DFT results

| compound | space group | case | method | computed band-gap energy [eV] | measured |
|---|---|---|---|---|---|
| GdYPd6In | P3m1, no. 156 | - | HSE | 0.00 | - |
| wurtsalt ZnZrN2 | P3m1 | - | r²SCAN | 2.48 | - |
| AgAs2(110) surface | P21/c, no. 14 | 11.9 Å thick film | HSE | 0.00 | - |
| Ba2SeH2(10-11) surface | P-3m1, no. 164 | 17.3 Å thick film | GGA-PBEsol | 2.00 | - |
| InSe | R-3m, no. 166 | - | HSE06+D3 | 1.17 | InSe (γ): band gap = 1.25 eV (direct, bulk) |
| In8GaSn6(10-11) surface | R-3, no. 148 | 13.6 Å thick film | HSE | 0.00 | - |
| Ni7As2Te(100) surface | I4/mmm, no. 139 | 7.6 Å thick film | LDA | 0.00 | - |
| Li2O(110) surface | Fm-3m, no. 225 | 4.9 Å thick film | r²SCAN | 3.54 | bulk Li2O (Fm-3m): band gap = 8.0 eV |
| Mg4SnTe2Se3 | Cm, no. 8 | - | r2SCAN+rVV10 | 1.94 | - |
| NaPSe3(100) surface | P-1, no. 2 | 11.8 Å thick film | PBEsol+D3(BJ) | 1.40 | - |
| Hf3Zr2ScCoBi2 | Ama2, no. 40 | - | EV93 | 0.00 | - |
| NbMn4P2(001) surface | P42/mnm, no. 136 | 5.4 Å thick film | r2SCAN+rVV10 | 0.00 | - |